Computed values

Q: What does GGA-PBEsol give for a (11-20)-oriented CsScGeBr6 surface (#149) (3.5 Å film)?
A: The electron affinity is 3.36 eV.

Q: What does r2SCAN+D3(BJ) give for ordered W0.5Mo0.5S2 (#8)?
A: The mean spacing of the layers is 6.159 Å.

Q: What does HSE06+D3(BJ) give for HfZr3S6Se2 (#10)?
A: The calculated widest gap near the Fermi level is 1.078 eV, the calculated gap between filled and empty levels is 1.078 eV, the shear modulus (Hill average) is 32.17 GPa, the Young's modulus (Hill average) is 77.94 GPa and the Poisson's ratio (Hill average) is 0.211.

Q: What does GGA-PBEsol give for a neutral Zn vacancy (site 1 of 5) in Ca2NiZn7 (#115) (30-atom cell, from the pure elements) (remark: doubtful)?
A: The defect formation energy is 0.44 eV.

Task: estimate the HISS result for an ultrathin sheet of orthorhombic silicon diphosphide (#62) (3 layers).
Answer: calculated smallest direct gap 2.386 eV and hole mass (harmonic mean over directions) 0.747 m_e
Experiment gives bulk SiP2 (orthorhombic layered, Pnma) a smallest direct gap of 2.26 eV (polarisation-resolved reflectance contrast).

Task: estimate the GGA-PBEsol result for Mg substituting for Ag in orthorhombic AgCNS (Pnnm) (1 in 8).
Answer: net spin moment of the cell 1 μB and largest spin moment on one atom 0.117 μB

Q: What does DFT-LDA give for the (0001) surface of VSn2 (P6222) (12.1 Å film) (remark: doubtful: it includes the strain energy of another functional's geometry)?
A: The surface energy is 1.21 J/m².

Q: What does MS1 give for Ti3Rh2Pd (#123)?
A: The density of states within about 0.2 eV of the Fermi level is 1.195 states/eV per atom.

Task: estimate the HSE result for Co4PdNi (Amm2).
Answer: net moment 1.50 μB per atom

Q: What does GGA-PBEsol give for a (100)-oriented CaFeNiAs2 surface (#119) (7.9 Å film) (remark: not the ground state)?
A: The work function is 4.22 eV.

Q: What does r2SCAN+SOC give for an Al dopant on a B site in AlB2-type niobium diboride (#191) (2.78% Al)?
A: The density of states within about 0.4 eV of the Fermi level is 0.331 states/eV per atom.

Q: What does r²SCAN give for a (0001)-oriented Mg2RuIn surface (#194) (12.5 Å film)?
A: The work function is 3.30 eV.